According to GW (G₀W₀@PBEsol), chalcopyrite AgAlS2 (strained +3% in shear between [110] and [001]) has a theoretical smallest direct gap of 3.010 eV. In experiments on AgAlS2 (I-42d), the band gap is 3.19 eV (the energy of the direct band-edge exciton, at 300 K, by thermoreflectance spectroscopy, on a single crystal). At the r2SCAN level, AlNbRu2Co2 (Imm2) shows a volume of 13.5 Å³ per atom. According to MS2, orthorhombic GeS (Pnma) (+3.6% shear strain between [100] and [010]) (remark: doubtful) has an electron effective mass of 0.40 electron masses. According to r2SCAN, Au3Ag2Zn (Cmmm) has a formation energy of -0.12 eV per atom. At the WC level, Hf6NiGa2 (P-62m) shows a density of states within about 0.2 eV of the Fermi level of 1.057 states/eV per atom. At the WC level, Cd2Zn2SeTe3 (P3m1) (remark: doubtful: it includes the strain energy of another functional's geometry) shows a formation energy of -0.38 eV per atom. At the vdW-DF2 level, BaAu2AlGa (Pmm2) (strained +3.6% in shear between [010] and [001]) shows a density of states within about 0.2 eV of the Fermi level of 0.594 states/eV per atom. According to PBEsol, LaFeCN (P4/nmm) has a formation energy of -0.70 eV per atom.